formula, space group, system, expt., method, remark, result
cubic MnRh₄Ga₃(110) surface, Fd3̄m, slab: large, -, RPBE, -, adsorption energy of atomic oxygen at the GGA-RPBE level 0.42 eV
trigonal Nb₄In₂C₃(0001) surface, P3̄m1, -, -, r2SCAN+rVV10, -, work function Φ 4.2 eV
orthorhombic boron arsenate, C222₁, -, BAsO4 (P3121): volume 10.25 Å³/atom (diffraction), r2SCAN, -, atomic volume 11 Å³/atom
tetragonal Pt₈Cu₄Pb(110) surface, I4/mmm, -, -, r2SCAN, -, surface energy 1.5 J m⁻²
monoclinic BeAl₂SiO₆, P2₁/c, -, -, r2SCAN, -, theoretical density 3.64 g/cc; formation energy ΔE_cp relative to the most competing phases 48 meV/atom; cohesive energy E_c 6.39 eV/atom
trigonal InGeAsO₆(101̄2) surface, P3̄1c, -, -, band alignment in G0W0 (on r2SCAN's bands), -, G0W0 ionization potential 9.84 eV; G0W0 electron affinity of the most stable surface 5.21 eV
orthorhombic magnesium gallium selenide, Pnnm, -, -, r2SCAN+rVV10, -, atomic volume 25 Å³/atom
monoclinic Ca₇Mn₁₆BeAs₁₆, Cm, -, -, r2SCAN, -, bulk modulus K 57 GPa
BaSnAs2, C2/c, -, -, r2SCAN, -, atomic volume 32 Å³/atom
rhombohedral RbPb₂BiSe₄, R3m, "neutral Pb vacancy (V_Pb), Pb-rich", -, r2SCAN+rVV10, -, formation enthalpy 2.6 eV
trigonal RbZr₂S₃(0001) surface, P3̄m1, -, -, r2SCAN, -, surface energy 0.5 J m⁻²
cubic bismuth oxide(100) surface, I2₁3, -, -, r2SCAN, perhaps lowered by a distortion, surface energy 0.5 J m⁻²
monoclinic B₆N₅, P2₁/c, -, -, r2SCAN, -, largest atomic magnetic moment 0.04 μB; net magnetization 0.02 T; Fermi-level spin polarization magnitude 74 %
ScAlO3, P63cm, -, "ScAlO3 (orthorhombic perovskite, Pnma): bulk modulus 232 GPa (298 K)", r2SCAN, -, bulk modulus K 204 GPa
trigonal PbBAsO₅, P3₁, -, -, r2SCAN, -, r2SCAN-calculated ε_inf 3.70
orthorhombic K₄Ba₄Bi₄HfSn₃O₂₄, Fmmm, -, -, HSE06, -, calculated E_gap 0.7 eV
cubic Cu₆MgO₈(110) surface, Fm3̄m, -, -, r2SCAN, -, work function Φ 5.6 eV
EuCo5P3, Cmcm, (001) surface, -, PET-MAD, -, "adsorption energy of intact N₂ from a machine-learned potential, with geometries optimized by the same potential -1.07 eV"
monoclinic Cu₃POSe₃, Cm, -, -, r2SCAN, -, formation energy -0.4 eV/atom
monoclinic Cs₄NaSnWO₃F₉(011) surface, Pm, -, -, r2SCAN, -, surface energy 0.2 J m⁻²
cubic Tb₄Ru₇Si₆, Im3̄m, -, -, r2SCAN, -, formation energy -0.7 eV/atom
VS, Cmcm, -, -, r2SCAN, -, magnetic moment per atom 0.0 μB/atom
orthorhombic MgPH, Pnma, -, -, HSE06, -, formation energy -0.4 eV/atom
monoclinic Mo₄PtGaN₂(001) surface, P2/m, -, -, r2SCAN, -, work function Φ 4.7 eV
tetragonal Na₂MgGeTe₄, I4̄2m, -, -, r2SCAN+rVV10, -, magnetic moment per atom 0.0 μB/atom
tetragonal Ni₁₂Cu₄Zn₆PbBi₂, P4/mmm, -, -, r2SCAN, -, atomic volume 14 Å³/atom
tetragonal Mg₂TeS(102) surface, I4̄2d, -, -, r2SCAN, -, E_vac − E_VBM 6.0 eV
tetragonal tantalum pentoxide, P4/nmm, -, -, HSE06, -, magnetic moment per atom 0.0 μB/atom
TlZn2RhSe4, P3m1, -, -, HSE06, -, calculated direct band gap 1.82 eV; theoretical density 6.79 g/cc
rhombohedral Na₂Ti₄Nb₄VN₁₁, R3̄m, -, -, r2SCAN, -, atomic volume 10 Å³/atom
orthorhombic Ti₂SnO₅, Pbam, -, -, HSE06, -, calculated E_gap 1.9 eV
Ru3Ir, P63/mmc, (0001) surface, -, r2SCAN, -, work function Φ 5.2 eV